Calculated properties

Task: estimate the MACE-MPA-0 (machine-learned potential) result for Cd12W (Im-3).
Answer: shear modulus (Hill average) 13.18 GPa, Young's modulus (Hill average) 36.59 GPa, elastic constant C11 69.43 GPa, elastic constant C12 46.69 GPa, elastic constant C44 14.55 GPa and Poisson's ratio (Hill average) 0.388

Q: What does HSEsol give for TiSOCl6 (P-1)?
A: The theoretical smallest direct gap is 3.695 eV.

Q: What does r2SCAN+rVV10 give for H4CrO2I2 (Pmna) (at 2.5 GPa)?
A: The largest spin moment on one atom is 3.731 μB and the median energy of the optical transitions is 6.832 eV.

Task: estimate the PBEsol result for WTi (I4_1/amd).
Answer: density of states within about 0.4 eV of the Fermi level 1.405 states/eV per atom

Task: estimate the r2SCAN result for PdLa2As2 (P6_3/mmc).
Answer: formation energy -1.59 eV/atom

Task: estimate the r2SCAN result for CdZnSe2 (R3m).
Answer: volume 25.7 Å³/atom

Task: estimate the HSE06 result for Cu2SiSe3 (Cc).
Answer: median energy of the optical transitions 4.868 eV

Task: estimate the TM result for NbBi3O7 (C222_1) (+0.8% biaxial strain in the (010) plane) (remark: doubtful).
Answer: hole mass (harmonic mean over directions) 1.244 m_e

Q: What does HSE06 give for Ba3Pb5O8 (I4mm)?
A: The onset of strong absorption (10 per μm) is 3.134 eV, the reflectance at 589 nm is 18.57 %, the refractive index at 589 nm is 2.514, the extinction coefficient at 589 nm is 0.000, the refractive index at 193 nm is 1.943 and the extinction coefficient at 193 nm is 1.521.

Task: estimate the TPSS result for InPt6Sb (P4/mmm) (remark: doubtful: it includes the strain energy of another functional's geometry).
Answer: formation energy -0.33 eV/atom

Q: What does WC give for Mg2LuSbO6 (R3)?
A: The theoretical band gap is 3.22 eV.

Task: estimate the DD-RSH-CAM result for C6H2B2Cl2O4 (P-1) (at 2 GPa).
Answer: theoretical smallest direct gap 6.141 eV

Q: What does MACE-MPA-0 (machine-learned potential) give for Ca3SiO (Imma)?
A: The volume is 21.5 Å³/atom.
Measurements on Ca3SiO (Pnma) find a volume of 20.98 Å³/atom (diffraction).

Q: What does rMS-RPBEl give for Ni2ZrSi2 (I4/mmm) (-1% biaxial strain in the (100) plane)?
A: The density of states within about 0.2 eV of the Fermi level is 0.539 states/eV per atom.

Task: estimate the LC-ωPBE result for Te2I (C2/m) (+6.75% shear strain between [001] and [010]).
Answer: theoretical smallest direct gap 5.580 eV

Task: estimate the MS-B86bl result for ZrAuP2 (P4/nmm).
Answer: volume 16.9 Å³/atom